CuYO2 [P6_3/mmc], on the lattice of CuInO2 by GGA-PBEsol → calculated band gap 2.66 eV [experimental value: unstrained CuYO2 (phase not stated): optical gap 3.5 eV]
beta-HgS [F-43m] by LDA → calculated band gap 0.00 eV [experimental value: HgS (F-43m): optical gap 0.54 eV (film, absorption edge from transmission and reflection)]